When ScSbO4 (I41md, #109) is calculated with r2SCAN, the density is 5.39 g/cm^3 and the cohesive energy per atom is 5.52 eV/atom.

When HfTi7 (P-6m2) is calculated with r2SCAN, the density is 5.94 g/cm^3, the E_compound − E_competing phases is 40 meV/atom, the cohesive energy per atom is 4.86 eV/atom and the total DOS at the Fermi energy is 0.82 per eV per atom.

We ran r2SCAN on MgS (P63/m) and found that its density is 1.91 g/cm^3 and its cohesive energy per atom is 3.77 eV/atom. In experiments on MgS (Fm-3m), the cohesive energy is 4.04 eV per atom (with the zero-point energy taken out). In experiments on MgS (cubic, Fm-3m), the density is 2.68 g/cm³ (theoretical density).

We ran r2SCAN on CdGa6GeAs8 (P-42m, #111) and found that its density is 5.34 g/cm^3, its E_compound − E_competing phases is 19 meV/atom and its cohesive energy per atom is 3.17 eV/atom.